Simulation summary

## triclinic Hf1 O8 Ti2 Zr1 (space group P-1, No. 2)
PBEsol results
computed band gap E_g: 2.2 eV

## tetragonal WO3 (space group P4/ncc, No. 130), (100) slab, t_film = 10.7 Å
PBE results
computed band gap E_g: 1.4 eV
measured: bulk WO3 (phase not stated): band gap 2.8 eV (orthorhombic)

## monoclinic S3 Se1 W2 (space group Cm, No. 8)
HSE06@PBE results
computed band gap E_g: 1.3 eV

## orthorhombic O4 Ru1 W1 (space group Cmmm, No. 65), (100) slab, t_film = 10.1 Å
PBE results
computed band gap E_g: 0.0 eV

## hexagonal Ga1 In1 S2 (space group P63mc, No. 186), 2D sheet, 1 layer thick
r2SCAN+D3(BJ) results
computed band gap E_g: 2.4 eV

## 1T-HfSe2, 2D sheet, 4L
HSE06 results
computed band gap E_g: 1.0 eV
measured: bulk HfSe2 (P-3m1): band gap 1.1 eV

## CdZnSe2 (space group P3m1), (11-20) surface, 6.3 Å film
HSE06@PBE results
computed band gap E_g: 2.7 eV
measured: bulk CdZnSe2 (alloy, F-43m): band gap 2.1 eV (experimental value quoted from Adachi's 2009 compilation)

## ZrSnS4 (space group C2/m), sheet, 1 layer
LDA results
remark: doubtful: the gap is so narrow that the bands may be crossed or inverted
computed band gap E_g: 0.1 eV

## monoclinic HfO2
revTPSS results
computed band gap E_g: 4.1 eV
measured: band gap 6.0 eV (monoclinic, approximate)

## orthorhombic Hf1 O4 Zr1 (space group Pmmn, No. 59)
HSE06@PBE results
computed band gap E_g: 6.3 eV

## Bi1 Br6 Sb1, 2D sheet
LDA results
computed band gap E_g: 2.5 eV

## tetragonal Cu2 Hf1 Si4 Zr1 (space group P4mm, No. 99)
LDA results
computed band gap E_g: 0.0 eV

## monoclinic Ge1 Se2 Sn1 (space group P21/m, No. 11), 2D sheet, 2L
HSE06@PBE results
computed band gap E_g: 1.1 eV

## In3PSb2 (space group Imm2), (010) surface, 13.4 Å film
HSE06+D3(BJ) results
computed band gap E_g: 1.0 eV

## CsCl, (001) film, about 14 Å thick, with Tl for the outermost Cs
PBEsol results
computed band gap E_g: 3.4 eV

## trigonal Hg2 Se1 Te1 (space group P3m1, No. 156), (11-20) slab, t_film = 11.2 Å
HSE06 results
computed band gap E_g: 1.1 eV

## ZrGe2SiO8 (space group Cmmm), (010) surface, 9.6 Å film
PBEsol results
computed band gap E_g: 1.7 eV

## trigonal C1 N2 Ti2 V1 (space group P-3m1, No. 164)
LDA results
remark: doubtful
computed band gap E_g: 0.0 eV

## Na5ReO6 (space group C2/m)
PBEsol results
computed band gap E_g: 2.3 eV

## HfPtSe4 (space group C2/m)
HSE06@PBE results
computed band gap E_g: 0.7 eV

## rhombohedral Sb2 Se1 Te2 (space group R3m, No. 160), 2D sheet, 3L
LDA results
computed band gap E_g: 0.2 eV
measured: bulk Sb2 Se1 Te2 (R-3m): band gap 0.34 eV (296 K, optical transmission)

## B1 ZrC, (001) slab, t_film = 4.7 Å
rVV10 results
computed band gap E_g: 0.0 eV

## monoclinic Ge1 S2 Se2 Sn1 (space group C2/m, No. 12), 2D sheet, 2L
HSE06@PBE results
computed band gap E_g: 0.8 eV

## monoclinic Se1 Sn2 Te1 (space group C2/m, No. 12)
HSE06@PBE results
computed band gap E_g: 0.4 eV